DFT results

SnPb3SeSTe2 [Cm, no. 8], 1/1 superlattice | TM (remark: doubtful: it includes the strain energy of another functional's geometry) | ΔE$_f$ -0.4 eV/atom
LaCoGa2Bi [P4/mmm] | PET-OMat-S (machine-learned potential) | ΔE$_f$ -0.4 eV/atom
rock-salt GaTe [No. 225] | RPA@r²SCAN | ΔE$_f$ -0.2 eV/atom; vs experiment: GaTe (C2/m): formation enthalpy -0.40835 eV/atom (298 K, calorimetry)
NbS$_2$ [No. 194] | optB88-vdW (remark: doubtful: it includes the strain energy of another functional's geometry) | ΔE$_f$ -1.3 eV/atom; vs experiment: NbS2 (phase not stated): formation enthalpy -356 kJ/mol (298.15 K)
AlB2-type TaB$_2$ | RPA@r²SCAN | ΔE$_f$ -0.7 eV/atom; vs experiment: formation enthalpy -209.2 kJ/mol (298 K)
ZnSnTe2 [R-3m], 1 + 1 superlattice | PET-OMat-S (machine-learned potential) | ΔE$_f$ -0.2 eV/atom
CaMg$_2$Sb$_2$ [No. 139] | LDA (remark: doubtful: it includes the strain energy of another functional's geometry) | ΔE$_f$ -0.6 eV/atom
CsKBa$_2$Sb$_2$ [No. 164], 1 + 1 superlattice | PBEsol | ΔE$_f$ -0.8 eV/atom
NaCaSb [F-43m] | PET-MAD-S 1.6 (machine-learned potential) | ΔE$_f$ -1.0 eV/atom
InAlCu2Br8 [C2], 2/2 superlattice | r²SCAN | ΔE$_f$ -1.0 eV/atom
MoSe$_2$F [No. 166] | PET-MAD-S 1.6 (machine-learned potential) (remark: doubtful: the cell's symmetry or starting geometry may have kept it from a lower structure) | ΔE$_f$ -0.6 eV/atom
Cu$_2$PdAuSn$_2$ [No. 107], 1 + 1 superlattice | PBEsol | ΔE$_f$ -0.2 eV/atom
Sc4Ag2MgCu [Amm2], 1 + 1 superlattice | AM05 (remark: doubtful: it includes the strain energy of another functional's geometry) | ΔE$_f$ -0.2 eV/atom
MnFeNi$_4$Si$_2$ [No. 123] | HSE06 (remark: doubtful: it includes the strain energy of another functional's geometry) | ΔE$_f$ -0.4 eV/atom
CdHgC$_2$N$_4$ [No. 166], 1 + 1 superlattice | PBEsol | ΔE$_f$ 0.3 eV/atom
NiZr [P21/m] | optB88-vdW (remark: doubtful: it includes the strain energy of another functional's geometry) | ΔE$_f$ -0.5 eV/atom; vs experiment: NiZr (Cmcm): formation enthalpy -97.1 kJ/mol, or -0.503 eV/atom (powder, calorimetry)
SrLaCuSTe$_2$ [No. 63] | PBEsol | ΔE$_f$ -1.4 eV/atom
zinc-blende ScN | SevenNet-0 (machine-learned potential) | ΔE$_f$ -1.7 eV/atom; vs experiment: ScN (Fm-3m): formation enthalpy -285 kJ/mol (298 K)
MgPb$_2$SnSe$_4$ [No. 12] | MACE-MPA-0 (machine-learned potential) | ΔE$_f$ -0.7 eV/atom
AgAlO2 [P63/mmc] | HSE06 | ΔE$_f$ -2.1 eV/atom
Nb$_2$Mo$_4$Co$_3$Ru$_3$ [No. 25], 2 + 2 superlattice | r²SCAN (remark: doubtful: it includes the strain energy of another functional's geometry) | ΔE$_f$ 0.2 eV/atom
Zr2NbVC2N2 [Pmm2], 1 + 1 superlattice | TPSS (remark: doubtful: it includes the strain energy of another functional's geometry) | ΔE$_f$ -1.0 eV/atom
SrCu2O2 [I41/amd] | PBEsol | ΔE$_f$ -1.4 eV/atom
Ga$_2$BiAs [No. 115] | PET-MAD-S 1.6 (machine-learned potential) | ΔE$_f$ -0.2 eV/atom
Ir$_2$Co$_3$Ni$_3$ [No. 25], 1 + 1 superlattice | TM (remark: doubtful: it includes the strain energy of another functional's geometry) | ΔE$_f$ 0.0 eV/atom
LiAuS [No. 63] | r²SCAN | ΔE$_f$ -0.8 eV/atom
Mo$_2$RhCo [No. 139] | RPA@r²SCAN | ΔE$_f$ 0.0 eV/atom
Ti$_2$Pd$_2$SiGe [No. 11], 2 + 2 superlattice | AM05 (remark: doubtful: it includes the strain energy of another functional's geometry) | ΔE$_f$ -0.9 eV/atom
BaAt$_2$ [No. 164] | rev-vdW-DF2 | ΔE$_f$ -1.7 eV/atom
TaNbGa [I4mm] | r²SCAN+rVV10 (remark: doubtful: it includes the strain energy of another functional's geometry) | ΔE$_f$ -0.2 eV/atom
Mg$_2$Y$_3$Zn [No. 164] | WC (remark: doubtful: it includes the strain energy of another functional's geometry) | ΔE$_f$ -0.2 eV/atom
InGaPSb [No. 17] | PBEsol+D3 (remark: doubtful: it includes the strain energy of another functional's geometry) | ΔE$_f$ -0.1 eV/atom